Calculated properties

1. YPaO4 (I4_1/amd), (110) surface, 5.7 Å thick layer: PBEsol calculated minimum vertical band gap 2.932 eV
2. AlB2P3 (Cmc2_1), (110) surface, 5.2 Å thick layer: PBE mean distance to the closest neighbouring atom 1.993 Å, z_max − z_min of the slab's atomic positions 3.529 Å, minimum atomic pair distance r_min 1.897 Å
3. KLuS2 (C2/m), Hf replacing Lu, 25% Hf-doped, under -1.5% (10-10) epitaxial strain: rev-vdW-DF2 calculated widest DOS gap near the Fermi level E_F 1.827 eV, calculated energy of the lowest unoccupied state relative to the highest occupied state 0.000 eV; vs expt.: KLuS2 (R-3m): optical gap 4.03 eV (at room temperature, by photoluminescence excitation, on Eu-doped single-crystalline platelets)
4. NbW3S7Se (P3m1): optB88-vdW DOS near E_F (about ±0.4 eV) 0.210 states/eV per atom